Computed values

Crystal	Symmetry	System	Method	Remark	Highest zone-center phonon [cm⁻¹]	experiment
Ca2Al2Se5	P-3m1	-	HSE06+D3	without LO-TO splitting	477	-
GaSnSe3	P-31m	biaxially strained by +0.75% in the (0001) plane	r2SCAN+D3(BJ)	without LO-TO splitting	236	-
GaCl2I	C2/m	-	HSE06+D3	without LO-TO splitting	417	-
Ba2Li3Ge	R-3m	-	HSE06	doubtful: it relaxed to a cell whose proportions differ from the given one's by over 8%; without LO-TO splitting	323	-
ordered InP0.5As0.5	P2_1/m	-	LDA	without LO-TO splitting	365	-
AlYGaSn	Pmmm	-	MACE-MPA-0 (machine-learned potential)	without LO-TO splitting	214	-
monoclinic InVO4	C2/m	-	r2SCAN+D3(BJ)	without LO-TO splitting	981	InVO4 (Cmcm): highest zone-centre phonon 918 cm⁻¹ (Raman)
RaCd2Sb2	P-3m1	-	HSE06	without LO-TO splitting	132	-
VInSbF6	P3	-	MACE-MPA-0 (machine-learned potential)	without LO-TO splitting	416	-
V3Cr	P4/mmm	-	SevenNet-l3i5 (machine-learned potential)	without LO-TO splitting	262	-
In3P2As	C2/m	-	PET-OMAD-S (machine-learned potential)	without LO-TO splitting	430	-
SrRhAs	P6_3/mmc	-	PET-OMat-S (machine-learned potential)	without LO-TO splitting	244	-
GaAs	P42/mnm	-	r2SCAN	without LO-TO splitting	282	GaAs (F-43m): highest zone-centre phonon 267.5 cm⁻¹ (zone-centre TO phonon)
Nb2HfC3	Immm	-	PBEsol	without LO-TO splitting	639	-
ZrWS4	P-6m2	-	HSE06+D3(BJ)	without LO-TO splitting	433	-
Hg3Te2F2	I2_13	-	r2SCAN	without LO-TO splitting	184	-
Ag2TlInI4	P2/m	on the lattice of Na2TlInI4	PBEsol	without LO-TO splitting	81	-
ordered Sn0.5Ge0.5	P-3m1	at 4 GPa	r2SCAN	without LO-TO splitting	255	-
Sn7Se2Te5	C2/m	+4.5% shear deformation between [100] and [010]	PBEsol	without LO-TO splitting	136	-
Cs2SnP2	Ibam	-	r2SCAN	without LO-TO splitting	327	-
PdInNiSn2	P3m1	same cell size and shape as PdAuNiSn2	SevenNet-0 (machine-learned potential)	without LO-TO splitting	178	-
InGa3Te2Se2	R3m	(0001)-plane biaxial strain: +1%, cell clamped out of plane	PET-OMat-S+D3(BJ) (machine-learned potential)	without LO-TO splitting	276	-
Cr4Ru	I4/m	biaxially strained by -1% in the (001) plane	PET-OMAD-S (machine-learned potential)	without LO-TO splitting	307	-
K2PdH2	I4/mmm	-	PBEsol	without LO-TO splitting	1699	-